Simulation summary

LiZrIrPt in F-43m | r2SCAN meta-GGA | density 12.82 g/cm³ | energy above competing phases 46 meV/atom | cohesive energy 5.82 eV/atom | states at Fermi level 0.24 per eV per atom
KLa2CuSeS3 in Cmcm | HSE06 hybrid DFT | calculated band gap 2.18 eV
NaTaWB6 in Pbam | r2SCAN meta-GGA | density 8.64 g/cm³ | energy above competing phases 93 meV/atom | cohesive energy 6.34 eV/atom | states at Fermi level 0.16 per eV per atom
BaPt in P6_3/mmc | r²SCAN+rVV10 | share of sunlight that a flat surface absorbs 59 % | plasmonic quality −ε1/ε2 at 1064 nm 0.37 | reflectance at 1064 nm 47 % | transmittance of daylight through a film 10 nm thick 53 % | contrast of the reflectance between polarisations at 1064 nm 53 points | ratio of the second-greatest to the greatest of the three principal plasma energies 0.83
Ni3P (trinickel phosphide) in R3 | r2SCAN meta-GGA | volume 10.8 Å³ per atom; vs expt.: Ni3P (I-4): volume = 10.98 Å³/atom (diffraction)
NaCaAgO2 in I4mm | LAK | magnetic moment 0.00 μB per atom
SnMoO3F2 in P1 | HSE06 hybrid DFT | calculated least direct gap 3.41 eV
MgPt in P213 | r2SCAN meta-GGA | density 11.36 g/cm³ | cohesive energy 4.45 eV/atom | states at Fermi level 0.383 per eV per atom
β-vanadium oxyphosphate, temperature: 300 | r2SCAN meta-GGA | lattice thermal conductivity in its best direction at 300 K by the Boltzmann equation in r2SCAN 6.59 W/(m K) | mean lattice thermal conductivity with one isotope of each element at 300 K by the Boltzmann equation in r2SCAN 4.57 W/(m K) | share of the heat-carrying phonons' scattering that is by four-phonon collisions at 300 K by the Boltzmann equation in r2SCAN 23 % | free path beyond which half of the heat is carried at 300 K by the Boltzmann equation in r2SCAN 8.1 nm
LiClO4 (lithium perchlorate) in Pna2_1 | r²SCAN, of the electrons alone, at long wavelengths | refractive index 1.512 | birefringence 0.003
CaAgP in P63/mmc | r²SCAN+rVV10 | density 4.83 g/cm³ | energy above competing phases 31 meV/atom | cohesive energy 3.83 eV/atom
rock-salt cesium fluoride | r²SCAN, of the electrons alone, at long wavelengths | refractive index 1.508 | birefringence 0.000; vs expt.: refractive index = 1.506 (cubic, single crystal, at 300 nm, 298 K)
Lu4NH4 in R-3m | r²SCAN+rVV10 | volume 13.0 Å³ per atom
SrSnBi2 in P4/mmm | r²SCAN, from the optical spectrum | plasma energy of the free electrons 6.79 eV
AgBI4 in I-4, temperature: 300, bands: hse06, carriers: holes, doping: 19 | r²SCAN's bands fitted to HSE06's (with spin-orbit coupling) | band gap of the bands used, in HSE06 with spin-orbit coupling 3.45 eV
As3P in R3m, wavelength: 633, thickness: 10 | DFT (PBEsol) | yellowness b* -5 | chroma C* 6 | share of sunlight that a flat surface absorbs 33 % | transmittance of daylight through a film 10 nm thick 10 % | width of the hyperbolic range of photon energy 0.00 eV | contrast of the reflectance between polarisations at 633 nm 11 points